Computed values

Sb2SeTe2, sheet / HSE06@PBE / electron affinity 4.22 eV
HfO2 (P42/nmc), -0.75% biaxial strain in the (001) plane / SevenNet-0+D3(BJ) (machine-learned potential) / energy relative to the unstrained cell 2.134 meV/atom / mean in-plane stress, positive in tension -4.145 GPa
hexagonal GaLaGe (P-6m2, hexagonal) / DFT (PBE) / mean Fermi velocity 4.322 10⁵ m/s
cubic TaAgO3 (Pm-3m, cubic), (001) in-plane biaxial strain of +4.5% / HSEsol / calculated smallest direct gap 3.234 eV
tetragonal AlMo2 (I4/mmm, tetragonal) / PET-OMat-S (machine-learned potential) / shear modulus (Hill average) 75.26 GPa / Young's modulus (Hill average) 198.0 GPa / elastic constant C11 276.1 GPa / elastic constant C12 129.2 GPa / elastic constant C13 145.7 GPa / elastic constant C33 222.2 GPa
monoclinic Cr2F5 (C2/c, monoclinic), magnetic ordering: ferromagnetic / vdW-DF2 / volume 13.2 Å³/atom [observed: Cr2F5 (C2/c): volume = 12.87 Å³/atom (diffraction)]
orthorhombic Sb2Se3 (Pnma, orthorhombic), (100) in-plane biaxial strain of +2.25% / PET-OMat-S+D3(BJ) (machine-learned potential) / volume 27.1 Å³/atom [observed: unstrained Sb2Se3 (Pnma): volume = 27.09 Å³/atom (diffraction)]
AgNiZn (P-62m) / DFT (PBEsol) / formation energy 0.10 eV/atom